Task: estimate the r2SCAN+rVV10 result for NaBaP [P-62m].
Answer: calculated band-gap energy 1.2 eV

Task: estimate the DFT (PBE) result for the B-type CoSi2 contact to 2.5 × 10²⁰ cm⁻³ doped Si with 2/3 monolayer of B in atomic plane 1.
Answer: work of separation W_sep 1.97 J/m^2

Q: What does DFT (r2SCAN) give for LaIr4B4 [P42/nmc] (no spin)?
A: The theoretical density is 14.18 g/cm3, the cohesive energy (E_coh) is 6.86 eV/atom and the density of states at the Fermi energy is 0.37 per eV per atom.

Q: What does DFT (r2SCAN) give for Zr3Sn8O22 [C2/m]?
A: The V/N is 12 Å³ per atom.

Task: estimate the r2SCAN+rVV10 result for WO2Cl2 [Cc].
Answer: total magnetic moment per atom 0.0 μB/atom

Q: What does r2SCAN+rVV10 give for the (210) TaMo surface [Pm-3m]?
A: The E_surf is 3.6 J/m^2.

Task: estimate the HSE06+D3 result for BiNbO3Cl2 [C2/m].
Answer: V/N 19 Å³ per atom

Q: What does a hybrid's calculation of manganese's light (HSE06 ΔSCF on r2SCAN+U's structure, scaled to measurement) give for calcium scandium silicate (Ca3Sc2Si3O12) [Ia-3d]?
A: The E_em(Mn²⁺) is 2.24 eV.

Task: estimate the r2SCANh result for brownmillerite barium indate.
Answer: total magnetic moment per atom 0.0 μB/atom

Q: What does r2SCAN+rVV10 give for In3TaS4 [I-43m]?
A: The V/N is 27 Å³ per atom.

Q: What does hybrid DFT (HSE06) give for HfNbSe [P4/nmm]?
A: The calculated band-gap energy is 0.0 eV.

Q: What does DFT (PBE) give for the (100) Ni2ZrAl surface [Fm-3m] (NM calculation)?
A: The E_surf is 2.1 J/m^2.

Q: What does r2SCAN+rVV10 give for alpha-gallium germanium telluride?
A: The V/N is 28 Å³ per atom.

Q: What does DFT (r2SCAN) give for EuCuO2 [R-3m]?
A: The equilibrium crystal shape (ECS) elongation is 1.77, the particle flatness (Wulff model) is 1, the percentage of total facet area from the dominant form in the equilibrium morphology is 96 %, the average surface energy of the equilibrium crystal shape is 0.66 J/m^2 and the formation energy of a 5-nanometer particle is -2.068 eV/atom.

Experimentally, Ag2S (P21/c) has a volume of 17.97 Å³/atom (diffraction).
Q: What does DFT (r2SCAN) give for silver sulphide (Ag2S) [Cmcm]?
A: The V/N is 20 Å³ per atom.

Experiment gives PtBi2 (β, Pa-3) a band gap of 0 eV (a metal, no gap).
Q: What does DFT (r2SCAN) give for platinum dibismuthide (PtBi2) [P-3m1]?
A: The calculated band-gap energy is 0.0 eV.

Q: What does r2SCAN+rVV10 give for MnIBr [P2/m]?
A: The maximum atomic magnetic moment μ_max is 4.50 μB, the spontaneous magnetization is 0.00 T and the magnetic energy difference ΔE = E_other − E_FM (lowest-energy other order) is -5 meV per magnetic atom.

Q: What does DFT (r2SCAN) give for Ca2H2S3 [P-3m1]?
A: The total magnetic moment per atom is 0.0 μB/atom.

Q: What does RPBE against the same mixture give for BaAl3 [Cmcm] (compare: mixture)?
A: The RPBE formation energy with respect to the mixture of competing phases is 22 meV/atom.

Task: estimate the DFT (r2SCAN) result for Ta2GaC MAX phase [P63/mmc].
Answer: V/N 14 Å³ per atom

Task: estimate the DFT (r2SCAN) result for YTi6Rh3 [P4/nmm].
Answer: total magnetic moment per atom 0.0 μB/atom

Task: estimate the hybrid DFT (HSE06) result for lithium hexafluoroplumbate (Li2PbF6) [P-31m].
Answer: calculated band-gap energy 5.4 eV

Experiment gives MgCd (Pmma) a volume of 21.31 Å³/atom (diffraction).
Task: estimate the DFT (r2SCAN) result for MgCd [Pmma].
Answer: V/N 21 Å³ per atom

Task: estimate the optB86b-vdW result for indium antimonate (InSbO4) [I4_1md].
Answer: total magnetic moment per atom 0.0 μB/atom

Task: estimate the r2SCAN+rVV10 result for the (111) half-Heusler FeTiTe surface (NM calculation) (remark: may be polar).
Answer: E_surf 1.9 J/m^2

Task: estimate the DFT (r2SCAN) result for MoNi3Ge4 [Pm].
Answer: theoretical density 8.24 g/cm3, formation energy with respect to competing phases 118 meV/atom, cohesive energy (E_coh) 4.50 eV/atom and density of states at the Fermi energy 0.45 per eV per atom

Task: estimate the DFT (r2SCAN) result for Pb2BiO2(PO4) [Pnma].
Answer: V/N 16 Å³ per atom

Task: estimate the Quantum ESPRESSO (PBE, equivalent core) result for the silicon dimer terminated by H3C– (left) and –H (right) at a strain of +2%.
Answer: Si 2p CLS (left atom) 0.29 eV and Si(2p) core-electron binding energy shift at the right atom 0.18 eV

Q: What does r2SCAN+rVV10 give for gamma-ZrH [P42/mmc]?
A: The formation enthalpy is -0.5 eV/atom.

Measurements on Sn (I41/amd) find a mean surface energy of 0.685 J/m² (at the melting point).
Task: estimate the DFT (PBE) result for the (0001) surface of Sn [P6/mmm].
Answer: E_surf 0.4 J/m^2

Q: What does DFT (r2SCAN) give for zinc-blende BeS [F-43m]?
A: The V/N is 14 Å³ per atom.

Task: estimate the DFT (r2SCAN) result for the (10-10) Y5AgSn3 surface [P6_3/mcm].
Answer: work function φ 3.9 eV